First-principles data

F12 Ni3 Rb2 Ti1 in #166 | r2SCAN | net spin moment 0.11 μB/atom
Co3 S1 Se1 Sn2 in #160 | PBEsol | net spin moment 0.13 μB/atom
F4 Fe1 Mg1 in #65, uniaxially strained by -0.75% along [001] | PBE+U | net spin moment 0.67 μB/atom
Li3CuF6 in Pna21 | PBE | net spin moment 0.20 μB/atom
full-Heusler Co2FeAl | WC | net spin moment 1.24 μB/atom [experimental value: saturation moment per atom = 1.35 μB (polycrystal, 4.2 K, SQUID magnetometry)]
Fe3Pd in Pm-3m | PW91 (remark: not the ground state; doubtful: the cells may be in different spin or electronic states, so their differences needn't come from the stated change) | net spin moment 2.12 μB/atom
cubic CsMnF3 in Pm-3m | HSEsol | net spin moment 0.00 μB/atom
Au1 Cu1 Mn2 Sb2 in #8, uniaxially strained by -0.5% along [001] | PBE | net spin moment 0.00 μB/atom